First-principles data

r2SCAN+D3(BJ)+SOC predicts that In_Au in YAu2 (I4/mmm) (1 in 18) (remark: doubtful: it includes the strain energy of another functional's geometry) has a substitution energy of 0.83 eV.

PBEsol+D3(BJ) gives ZnHgGe2P3As (P1) a m_e* of 0.04 m0.

evGW@r2SCAN predicts that Pb7SnSe8 (P-1) has a calculated widest DOS gap near the Fermi level E_F of 0.430 eV and a calculated ε(lowest unoccupied) − ε(highest occupied) of 0.430 eV.

DFT-r2SCAN predicts that Ca2Zn4Ga3Si (P-4m2) has a unit-cell parameter a of 4.148 angstrom and a c lattice constant of 10.77 angstrom.

DFT-PBEsol predicts that Ba2TiRuO6 (P4/mmm) has a N(E) within ~0.4 eV of E_F of 0.352 states/eV per atom, a spin polarisation in the vicinity of the Fermi level of 1.43 % and a max. atomic spin moment m_s of 0.146 Bohr magnetons.

r2SCAN+SOC gives Sb_Sn in SrMgAlSn2 (I-4m2) (1 in 10) (remark: doubtful: it includes the strain energy of another functional's geometry) a substitution energy of -0.44 eV.

DFT-r2SCAN predicts that the (100) surface of MgAg3ZnGa (P21/m) (14.8 Å film) has a nearest-neighbor distance averaged over all atoms of 2.754 angstrom, a slab thickness between the outermost nuclei of 13.62 angstrom and a smallest interatomic separation of 2.718 angstrom.

DFT-r2SCAN predicts that Ga substituting for V in VSnS2Se2 (P-3m1) (1 in 4) (remark: doubtful: it includes the strain energy of another functional's geometry) has a substitution energy of 1.67 eV.

DFT-r2SCAN predicts that the (010) surface plane of Nb2CoSi2 (C2/m) (5.5 Å film) has a nearest-neighbor distance averaged over all atoms of 2.361 angstrom, a slab thickness between the outermost nuclei of 4.060 angstrom and a smallest interatomic separation of 2.117 angstrom.

DFT-r2SCAN predicts that V_Se[0] in Ba2TaS2Se2 (I4/mmm) (35-atom cell) has a N(E) within ~0.4 eV of E_F of 0.413 states/eV per atom.

WC predicts that the (100) surface plane of In3Ga2PSb4 (Imm2) (8.8 Å film) has an ionization potential of 4.46 eV.

PET-OMat-S (machine-learned potential) gives Mg8Ru4Al3In (Imm2) a bulk modulus of 82 GPa.

MACE-MPA-0 (machine-learned potential) gives ZnN2O6 (Pa-3) a ΔH_f of -0.73 eV per atom. When ZnN2O6 (Pa-3) is measured, the formation enthalpy is -483.7 kJ/mol (298 K).

DFT-HSE06 predicts that Ba substituting for Ca in CaGe2O5 (P-1) (1 in 4) has a unit-cell parameter a of 5.550 angstrom, a unit-cell edge length b of 5.560 angstrom, a c lattice constant of 6.943 angstrom, an average nearest-neighbor distance at the 8-coordinate dopant site of 2.677 angstrom and a lattice volume change on a per-atom basis of 3.193 %.

DFT-r2SCAN predicts that a 2D sheet of NiBi2F8 has a unit-cell parameter a of 3.492 angstrom, a unit-cell edge length b of 19.30 angstrom and a thickness d from the bottommost to the topmost atom of 2.823 angstrom.

PBEsol+U gives a neutral Li interstitial in RbScCr2O8 (C2/m) (36-atom cell) a M_tot per cell of 1 Bohr magnetons and a max. atomic spin moment m_s of 0.971 Bohr magnetons.

DFT-PBEsol gives N_O in Ba2LaRhO6 (Fm-3m) (1 in 18) a N(E) within ~0.4 eV of E_F of 0.416 states/eV per atom, a spin polarisation in the vicinity of the Fermi level of -48.37 %, a M_tot per cell of 2.978 Bohr magnetons and a max. atomic spin moment m_s of 0.964 Bohr magnetons.

DFT-HSE06 predicts that Se_P (4-fold site) in Ca2Pt7GaP3 (F222) (1 in 12) has a substitution energy of 0.52 eV.

PBEsol+DMFT gives Ni3C (R-3c) a max. long-lived d moment (PM state) of 0.069 Bohr magnetons and a largest instantaneous d-shell magnetic moment of 1.051 Bohr magnetons.

DFT-r2SCAN gives TaTi7N4 (Imma) (middle pair) a shortest Ta–Ta distance of 3.544 angstrom.

DFT-r2SCAN gives V2RhC (R3m) a N(E) within ~0.2 eV of E_F of 0.672 states/eV per atom and an average Fermi velocity of 2.859 10⁵ m/s.

DFT-PBEsol predicts that Sb_Zn (site 1 of 2) in CdZn3S4 (P-4m2) (1 in 12) has a calculated widest DOS gap near the Fermi level E_F of 0.702 eV and a calculated ε(lowest unoccupied) − ε(highest occupied) of 0.000 eV. Experiment gives Cd0.25Zn0.75S (alloy, P63mc) a band gap of 3.2 eV (film, optical absorption).

DFT-r2SCAN gives V_Sr[0] in SrPt3Si2 (P63/mmc) (36-atom cell) (remark: doubtful) a N(E) within ~0.4 eV of E_F of 0.414 states/eV per atom.

DFT-r2SCAN predicts that a film, in (0001) orientation, of Rh2Pd3 (about 11 Å thick ({111} on the underlying cubic axes), with Co for the outermost Rh) has a net spin moment of 0.99 μB/atom.

SOGGA predicts that the (11-20) surface plane of RbMgSbBr6 (P312) (10.6 Å film) (remark: doubtful: it includes the strain energy of another functional's geometry) has a specific surface energy of 0.17 J/m².

MACE-MPA-0+D3(BJ) (machine-learned potential) gives Ca4Al3GaAs4O4 (Cm) a ΔH_f of -1.90 eV per atom.

DFT-PBEsol gives ZnSnPSb (Cc) a lowest Γ-point phonon frequency excluding acoustic modes (imaginary reported as negative) of 54.78 cm⁻¹.

DFT-r2SCAN gives CdCl2-type cobaltous chloride (R-3m) a net spin moment of 1.00 μB/atom.

DFT-r2SCAN predicts that Be8S7O (Imm2) has a m_e* of 0.62 m0.

DFT-PBEsol predicts that thortveitite-type dicobalt diphosphate has a max. atomic spin moment m_s of 2.567 Bohr magnetons.

HSE12s predicts that MgTi2Pt2 (P4/mbm) has a N(E) within ~0.2 eV of E_F of 0.407 states/eV per atom.

DFT-PBEsol predicts that As_Ge (9-fold site) in Ca5Ge3 (I4/mcm) (1 in 12) has a N(E) within ~0.4 eV of E_F of 0.381 states/eV per atom.